First-principles data

| compound | space group | case | measured | functional | remark | theoretical band gap [eV] |
|---|---|---|---|---|---|---|
| 3C-SiC | F-43m | +1.5% uniaxial strain along [110] | unstrained SiC (3C, F-43m): band gap = 2.23 eV (300 K) | GGA-PBEsol | - | 1.10 |
| FeCoPtPd | Pmmm | on the lattice of FeCoPtNi | - | GGA-PBEsol | - | 0.00 |
| rutile-type ZrO2 | - | - | ZrO2 (phase not stated): band gap = 5.8 eV (gate oxide) | HSE06@PBE | - | 5.61 |
| HfTaS3Se | P3m1 | - | - | DFT-LDA | - | 0.00 |
| Ba4 Hf1 O6 | R-3c | on the lattice of Sr4HfO6 | - | GGA-PBEsol | - | 3.06 |
| monoclinic Na2CO3 | - | - | - | HSE06@PBE | - | 5.67 |
| ordered GaP0.5As0.5 | Pm | +1.2% biaxial strain in the (010) plane | unstrained GaP0.5As0.5 (alloy, F-43m): band gap = 2.05 eV | GLLB-SC | - | 1.77 |
| bcc Mg | - | - | Mg (phase not stated): band gap = 0 eV (a metal, no gap) | rSCAN | - | 0.00 |
| gamma-TeO2 | - | +1.5% biaxial strain in the (001) plane | unstrained TeO2 (α, P41212): optical gap = 3.75 eV | HSE06@PBE | - | 4.03 |
| ordered P2Se0.5S2.5 | Cm | at 1 GPa | - | DFT-LDA | - | 0.00 |
| Mo2 Ni1 W1 | Cmm2 | +0.8% uniaxial strain along [100] | - | GGA-PBE | - | 0.00 |
| Ga2SeS | - | sheet | - | r²SCAN | - | 2.66 |
| ordered Cd0.25Zn0.75S | P3m1 | - | Cd0.25Zn0.75S (alloy, P63mc): band gap = 3.2 eV (film, optical absorption) | GLLB-SC | - | 2.79 |
| SnGeTe2 | - | sheet, +1% biaxial strain in its plane | - | GLLB-SC | - | 1.34 |
| SnGeSi4N8 | Pm | +1.6% biaxial strain in the (001) plane | - | GFN1-xTB (tight binding) | - | 1.74 |
| In3 Li5 O4 | Cm | - | - | HSE06+D3(BJ)-ATM | - | 0.00 |
| diamond cubic Si | Fd-3m | - | band gap = 1.14 eV (undoped) | HSE | - | 1.18 |
| InGa2P2As | P3m1 | at 6 GPa | - | MS2 | - | 0.95 |
| Al1 Ga1 In1 P3 | P3m1 | -1% biaxial strain in the (0001) plane | - | HSE06@PBE | - | 1.92 |
| NaLiClBr | R3m | -0.75% uniaxial strain along [0001] | - | HSE06@PBE | - | 5.63 |
| cubic SrZrO3 | Pm-3m | - | - | GGA-PBEsol | - | 3.30 |
| Ir1 Si2 Ta1 | Pmn2_1 | +3% biaxial strain in the (001) plane | - | GGA-PBE | - | 0.00 |
| Pb1 Se2 Zn1 | P-6m2 | - | - | r2SCAN+rVV10 | - | 0.46 |
| Ag1 O1 Se1 Y1 | R3m | - | - | GGA-PBEsol | doubtful: the gap is so narrow that the bands may be crossed or inverted | 0.04 |
| C5 Hf4 W1 | R-3m | +0.8% uniaxial strain along [0001] | - | GGA-PBEsol | - | 0.00 |
| In2AlAs3 | I-4m2 | -3.6% biaxial strain in the (110) plane | - | GW (G0W0 from PBE) | - | 0.78 |
| In2Ga2AlAs5 | Cm | on the lattice of In2Ga2AlP5 | - | GGA-PBEsol | - | 0.40 |
| TaNb2N3 | R32 | -3% biaxial strain in the (0001) plane, other dimensions held | - | r²SCAN | - | 0.00 |
| zincblende Si0.5Ge0.5 | F-43m | - | Si0.5Ge0.5 (alloy, amorphous): optical gap = 1.45 eV (film, hydrogenated a-Si,Ge:H, about 50 at.% Ge, glow discharge, Tauc plot) | GW (G0W0 from PBEsol) | - | 0.99 |
| O6 Pb1 Sn1 Ti2 | P4mm | +1.5% biaxial strain in the (110) plane, other dimensions held | - | r²SCAN | - | 1.22 |
| BaTiO3 | Amm2 | - | BaTiO3 (P4mm): band gap = 3.3 eV (n-type) | AM05 | - | 2.26 |
| O3 Pb1 Zr1 | P4mm | +2% biaxial strain in the (001) plane | - | HSE06@PBE | - | 3.13 |